Simulation summary

| formula | space group | system | functional | remark | result | measured |
|---|---|---|---|---|---|---|
| montroydite (HgO) | Pnma | - | HSE06 | - | theoretical bandgap 2.39 eV | band gap 2.2 eV |
| TlCuThSe3 | Cmcm | - | r²SCAN+rVV10 | - | E_form -1.22 eV/atom | - |
| Sm3Cu4Ge4 | Immm | - | r2SCAN | - | E_form -0.68 eV/atom | - |
| HfBrCl | P-3m1 | - | HSE06+D3 | - | theoretical Eg (direct) 2.11 eV; ρ 7.57 g cm⁻³; decomposition energy ΔEd (compound minus competing phases) 25 meV/atom | - |
| Ca4LaO5 | I4/m | - | r2SCAN | - | E_form -3.10 eV/atom | - |
| RbLuS2 | R-3m | gap: HSE06 | the Bethe-Salpeter equation (on r²SCAN's bands, from HSE06's gap) | - | first optically allowed excitonic transition energy (using the HSE06 bandgap) 3.63 eV | - |
| RbAlW2O8 | P-3m1 | - | r2SCAN | - | electronic contribution to the dielectric constant from r2SCAN 2.74 | - |
| GaSe, doped with 10^16.1 cm⁻³ Cd, grown at 500 °C with anion share 1 | - | - | VASP (PBEsol) | - | log10 of the hole concentration in cm⁻³ 16.09; acceptor ionization energy 0.0635 eV; log₁₀ of the concentration of compensating charges in cm⁻³ 13.69; log10 concentration at the solubility limit (at./cm³) 16.75; supersaturation (μ − μ_sat) -0.105 eV | - |
| 4H-SiC, doped with 10^20.2 cm⁻³ Al and 10^19 cm⁻³ N, grown at 1600 °C with anion share 1 | - | - | HSE06 defect energies in mass action | - | log10 of the hole concentration in cm⁻³ 19.14; log₁₀ of the concentration of compensating charges in cm⁻³ 18.32; supersaturation (μ − μ_sat) 0.474 eV | - |
| BaBiO2Cl | Cmcm | - | HSE06 | - | theoretical Eg (direct) 4.39 eV | band gap 3.71 eV (powder, UV-vis diffuse reflectance) |
| PmIr3Si2 | Imma | - | r2SCAN | - | ρ 13.24 g cm⁻³; decomposition energy ΔEd (compound minus competing phases) 16 meV/atom; Fermi-level density of states 0.22 per eV per atom | - |
| Ba3Zn6Si4TeO20 | C2/m | - | r2SCAN | - | theoretical bandgap 3.47 eV | Ba3Zn6Si4TeO20 (monoclinic): band gap 4.4 eV |
| BaMo4As2 | Cmmm | - | r2SCAN | - | E_form -0.32 eV/atom | - |
| Na3ZnB5O10 | P21/c | - | r2SCAN | - | theoretical bandgap 4.98 eV | - |
| TiCoAs | Pnma | - | r2SCAN | - | magnetic moment per atom 0.00 μ_B/atom | - |
| Nb5Sb4 | I4/m | - | r2SCAN | - | atomic volume 21.5 Å³ per atom | volume 21.02 Å³/atom (diffraction) |
| BaLaYMgPo5 | Cmc21 | H in an interstitial position | r²SCAN+rVV10, against HSE06's band edges | - | donor depth below Ec 0.59 eV; acceptor energy level EA measured from the top of the valence band 0.55 eV; energy separation between the deepest defect level and the nearest band edge 0.55 eV | - |
| Si: the Si(001) surface with 2 As, 1 P and 1 H added, structure 63856a | - | - | Our DFT code (PBEsol) | - | net change in energy since the start 0.09 eV | - |
| LiPO3 | Cc | - | r²SCAN+rVV10 | - | ρ 2.11 g cm⁻³; cohesive energy (E_coh) 5.20 eV/atom | LiPO3 (phase not stated): density 2.461 g/cm³ |
| Er3Pt2 | I4/mcm | - | r2SCAN | - | E_form -1.21 eV/atom | - |
| RbNi3S3 | Fmmm | - | PBE | - | atomic volume 21.1 Å³ per atom | - |
| Y5I | P-3m1 | face: (0 0 1) | r²SCAN, with faces that a learned potential relaxed and DFT didn't | - | formation energy of a 5 nm nanoparticle from MLIP-relaxed slabs (no DFT relaxation) -0.065 eV/atom | - |
| fluorite-type LuH2 | Fm-3m | no spin | r2SCAN | - | E_form -0.76 eV/atom | LuH2 (Fm-3m): formation enthalpy -49.5 kcal/mol (from dissociation pressures) |
| PrRh3B2 | P6/mmm | - | r2SCAN | 4f moments left out | magnetic moment per atom 0.00 μ_B/atom | - |
| CsGaS2-mC16 | - | - | r²SCAN+rVV10 | - | theoretical bandgap 3.75 eV | - |
| NbRhSb | Pnma | - | r2SCAN | - | E_form -0.38 eV/atom | - |
| PbAuBr3 | P21/c | - | r²SCAN+rVV10 | - | magnetic moment per atom 0.00 μ_B/atom | - |
| Zr2Ir | I4/mcm | - | PBE | - | ρ 10.16 g cm⁻³; decomposition energy ΔEd (compound minus competing phases) 4 meV/atom; cohesive energy (E_coh) 7.25 eV/atom; Fermi-level density of states 1.23 per eV per atom | - |
| SnSi37 | R3 | - | r2SCAN | - | atomic volume 20.5 Å³ per atom | - |
| quartz-type BAsO4 | - | - | r2SCAN | - | ρ 4.00 g cm⁻³; decomposition energy ΔEd (compound minus competing phases) 30 meV/atom; cohesive energy (E_coh) 5.20 eV/atom | density 4.004 g/cm³ (high-pressure trigonal, quartz type, calculated from X-ray cell) |
| SiMe(N1CCC1)3, 120 °C | - | - | Our DFT code (PBE-D3) | - | TS energy on the oxide surface -0.04 eV; reaction energy on oxide -0.65 eV | - |
| BaBe2N2 | I4/mcm | - | r²SCAN+rVV10 | - | atomic volume 13.3 Å³ per atom | - |